Within r2SCAN, Al2C [P63/mmc] is found to have a theoretical band-gap energy of 0.06 eV. Within r2SCAN, iron rhodium germanide (Fe2Rh5Ge) [No. 123] is found to have a modulus of rigidity (G) of 82 GPa and an elastic modulus of 221 GPa. Within r2SCAN, zirconium tin antimonide (Zr3Sn4Sb2) [No. 5] is found to have a modulus of rigidity (G) of 64 GPa and an elastic modulus of 157 GPa. lanthanum copper antimonide (La2CuSb4) [No. 115] was studied in time-dependent r2SCAN, where its position of the main maximum of −Im(1/ε) in TD-DFT equals 15.0 eV. Within r2SCAN, the Ba-Au-Cd compound BaAu2Cd3 [No. 191] is found to have a volume per atom of 24.7 Å³ per atom. zinc-blende AlP [F-43m] was studied in HSE06 with spin-orbit coupling, spins along c, where its signed inversion gap at the HSE06 level (positive if normal, negative if inverted) equals 4.10 eV and its HSE06 band gap including spin–orbit coupling equals 2.27 eV. CuHg2BSe4 [I-4] was studied in r2SCAN+rVV10, where its modulus of rigidity (G) equals 24 GPa and its elastic modulus equals 65 GPa. calcium yttrium selenide (Ca2YSe3) [No. 164] was studied in r2SCAN+rVV10, where its density equals 4.53 g/cm^3, its energy relative to competing phases equals 10 meV atom⁻¹, its cohesive energy (E_coh) equals 5.04 eV per atom and its density of states at the Fermi energy equals 0.23 per eV per atom. Within Boltzmann equation in r2SCAN, with Al's mass set to 3, Sc3AlN2 [P63/mmc] (temperature: 300, mass of: Al, mass: 3.0) is found to have a mean phonon Γ/ω at 300 K (r2SCAN BTE, atomic mass of one species altered) of 2.40 %, an off-diagonal share of the phonon thermal conductivity at 300 K from r2SCAN Boltzmann transport with one atomic species assigned a different mass of 1.00 %, a 4-phonon to total scattering rate ratio τ_4ph⁻¹/τ_tot⁻¹ for heat-carrying modes with one element's mass rescaled (phonon BTE, r2SCAN, 300 K) of 5.0 % and a phonon mean free path at 50% cumulative lattice thermal conductivity at 300 K (BTE, r2SCAN, one element's mass changed) of 67.5 nm. Within r2SCAN+rVV10, nickel germanide (Ni8Ge) [No. 139] is found to have a heat of formation of -0.08 eV per atom. Within r2SCAN, the (20-21) surface of hafnium iron germanide (HfFeGe) [No. 189] is found to have an electron work function of 4.12 eV. Within r2SCAN+D4, lanthanum rhodium bromide (La2RhBr2) [No. 164] is found to have a density of 5.72 g/cm^3, an energy relative to competing phases of 65 meV atom⁻¹ and a density of states at the Fermi energy of 0.62 per eV per atom. Within HSE06, on the structure from r2SCAN, gallium nitride (GaN) is found to have an ε∞ (HSE06) of 5.14. Experiment gives it an electronic permittivity of 5.35. cadmium hafnium oxide (CdHfO3) [No. 62] was studied in Boltzmann equation in r2SCAN, where its off-diagonal fraction κOD/κL at 300 K (BTE, r2SCAN) equals 14.78 %, its maximum-to-minimum directional phonon thermal conductivity ratio at 300 K from the r²SCAN functional equals 1.05, its lattice thermal conductivity along the least conductive direction at 300 K (r2SCAN) equals 3.55 W/(m·K), its mean fractional phonon linewidth ⟨Γ/ω⟩ at T = 300 K from r²SCAN equals 3.2 % and its average κL at 300 K (BTE, r2SCAN) equals 3.62 W/(m·K). double perovskite La2MgZrO6 was studied in r2SCAN+U, where its density equals 6.13 g/cm^3 and its energy relative to competing phases equals 4 meV atom⁻¹. The (131) surface of zirconium selenide (Zr2Se3) [No. 12] was studied in r2SCAN, where its electron work function equals 3.88 eV. The (211) surface of Y2MgGa2 [P4/mbm] was studied in r2SCAN, where its electron work function equals 3.62 eV. the Ni-Ru-Al compound NiRu3Al4 [No. 229] (spin-orbit: if heavy) was studied in anisotropic Eliashberg theory in r2SCAN, where its anisotropic Eliashberg Tc (r2SCAN, with any spin-orbit correction) equals 0.0 K. BaAg2SiS4 [I222] was studied in r2SCAN, where its modulus of rigidity (G) equals 18 GPa and its elastic modulus equals 49 GPa. Mg2InSbN4 [No. 31] was studied in Boltzmann equation in the hybrid HSE06, where its fractional contribution of the wave-like channel to κph at T = 300 K (BTE, HSE06 force constants) equals 0.22 %, its HSE06 Boltzmann-transport lattice thermal conductivity anisotropy (highest/lowest direction) at 300 K equals 1.61, its lattice contribution to the thermal conductivity at 300 K, minimized over direction (Boltzmann equation, HSE06 hybrid functional) equals 39.02 W/(m·K), its avg. phonon linewidth/frequency (300 K, BTE, HSE06) equals 0.42 %, its average κL at 300 K (HSE06, BTE) equals 50.51 W/(m·K) and its HSE06 mean lattice thermal conductivity κ_lat at 300 K including boundary scattering in 20 nm grains equals 6.63 W/(m·K). the Ca-Rh-Ga compound Ca3Rh4Ga4 [No. 217] was studied in r2SCAN, where its theoretical band-gap energy equals 0.00 eV. The (101) surface of Ac-Ir-In compound AcIr2In2 [No. 129] was studied in r2SCAN+rVV10, where its surface energy γ equals 1.41 J/m². The (201) surface of LaCoNi4 [Cmmm] was studied in r2SCAN, where its surface energy γ equals 1.74 J/m². yttrium zirconium nitride (YZr2N3) [No. 164] (spin-orbit: if heavy) was studied in isotropic Eliashberg theory in r2SCAN, where its isotropic Eliashberg Tc (r2SCAN, SOC-corrected where applicable) equals 6.2 K. orthorhombic CrVO4 [Cmcm] (start: r²SCAN) was studied in G₀W₀@r2SCAN, where its r2SCAN+G0W0 band gap equals 3.20 eV, its spin-conserving Eg^dir (G0W0/r²SCAN) equals 3.36 eV, its energy separation between spin-up and spin-down conduction band edges from one-shot GW on r2SCAN equals 0.00 eV and its valence band edge spin splitting (G0W0 on r2SCAN) equals 0.00 eV. As measured, CrVO4 (Cmcm) has a band gap of 2.62 eV (orthorhombic CrVO4-type (phase III), powder, 300 K, optical absorption). The (21-34) surface of indium vanadium oxide (In3VO6) [No. 148] was studied in r2SCAN, where its surface energy γ equals 1.07 J/m². Within Boltzmann equation in r2SCAN+U, CuMnVO4 [Cmcm] is found to have a mean phonon Γ/ω at 300 K (r2SCAN+U BTE) of 13.7 %. Within Boltzmann equation in r2SCAN+rVV10, with Pb's mass set to 118.7, indium lead telluride (In2PbTe) [No. 122] (temperature: 300, mass of: Pb, mass: 118.7) (remark: without scattering by electrons; metallic, and in good metals electrons carry most of the heat; the lattice part leaves out scattering by electrons, so may be too high) is found to have a κl,avg (300 K, BTE, r2SCAN, mass of one element modified) of 1.38 W/(m·K), a phonon thermal conductivity κph in the highest-κ direction at 300 K, from the Boltzmann equation with r2SCAN and a modified mass for one element of 1.42 W/(m·K), a r2SCAN BTE phonon thermal conductivity κph in the direction of poorest heat conduction at 300 K, with one element assigned a different mass of 1.30 W/(m·K), a lattice thermal conductivity anisotropy κ_max/κ_min at 300 K with one element's mass changed (BTE, r2SCAN) of 1.09, a direction-averaged κL at 300 K without isotope scattering (r2SCAN phonon BTE, modified atomic mass for one element) of 1.38 W/(m·K) and a lattice thermal conductivity along the a axis at 300 K from the Boltzmann transport equation in r2SCAN with the atomic mass of one element changed of 1.42 W/(m·K). Within r2SCAN+rVV10, the (112) surface of zirconium cobalt phosphide (ZrCoP) [No. 62] (spin-restricted) is found to have a surface energy γ of 2.42 J/m². The (103) surface of Fe3AlSi2 [P4/mmm] (no spin) was studied in r2SCAN, where its electron work function equals 4.84 eV. Within r2SCAN, the Sc-Hf-Sn compound ScHf2Sn [No. 63] is found to have a volume per atom of 23.3 Å³ per atom. Within phonons at Γ and the response to a field (r2SCAN), K3Se2S [P-62m] is found to have a total (electronic + ionic) dielectric constant passed to AMSET of 5.5 and an effective phonon energy for polar optical scattering of 21 meV.